| crystal | space group | case | lab value | method | remark | result |
|---|---|---|---|---|---|---|
| trigonal AlSiS3 | P-31m, No. 162 | - | - | SevenNet-0 (machine-learned potential) | - | shear modulus (Hill average) 32.12 GPa; Young's modulus (Hill average) 81.94 GPa; elastic constant C11 130.7 GPa; elastic constant C12 56.24 GPa; elastic constant C13 32.83 GPa; elastic constant C33 74.04 GPa |
| Ga4BAs4Sb | R3m | - | - | PBEsol | - | formation energy -0.05 eV per atom |
| tetragonal MnNi2CuN | P4/mmm, No. 123 | - | - | PBEsol | not the ground state | bulk modulus 171 GPa |
| tetragonal SrAg2P2 | I4/mmm, No. 139 | at the lattice parameters of SrPd2P2 | - | LAK | - | density of states within about 0.2 eV of the Fermi level 0.116 states/eV per atom |
| Ga3Al | Pm-3m | - | - | PBEsol | - | formation energy 0.03 eV per atom |
| cubic ScRhZn4 | F-43m, No. 216 | - | - | PBEsol | doubtful | static dielectric constant 57.2 |
| hexagonal Hf2ZnN | P6_3/mmc, No. 194 | under 3 GPa pressure | - | SCAN+rVV10 | - | density of states within about 0.2 eV of the Fermi level 0.373 states/eV per atom |
| NiAl | Pmmn | - | NiAl (Pm-3m): volume 11.96 Å³/atom (diffraction) | optB88-vdW | - | volume 12.5 Å³ per atom |
| InGa6As5Sb2 | Imm2 | - | - | HSEsol | - | computed smallest direct gap 0.428 eV |
| orthorhombic TiRh2Zn | Pmmm, No. 47 | - | - | r2SCAN | - | electron-phonon coupling constant λ 0.096; electrons' mean free path at 300 K 24.47 nm |
| rhombohedral CsSbBr6 | R-3, No. 148 | - | - | HSE06 | - | computed smallest direct gap 2.243 eV |
| tetragonal VRhZn | P4/nmm, No. 129 | (001)-plane biaxial strain: -3% | - | vdW-DF3-opt2 | doubtful: the average over energy may be far from the value at the Fermi level itself, and can even change the other way | density of states within about 0.2 eV of the Fermi level 0.732 states/eV per atom |
| orthorhombic TiWCoCu | Pmmm, No. 47 | -1% uniaxial strain parallel to [001] | - | HSE06 | - | volume 13.1 Å³ per atom |
| monoclinic Sr5CaO6 | C2/m, No. 12 | - | - | mBEEF | - | hole mass (harmonic mean over directions) 0.963 m_e |
| InGaAl3N5 | R3m | - | - | HISS | - | computed band gap 2.99 eV |
| triclinic RbHgBiBr3Cl3 | P1, No. 1 | - | - | LDA | doubtful: it includes the strain energy of another functional's geometry | formation energy -1.19 eV per atom |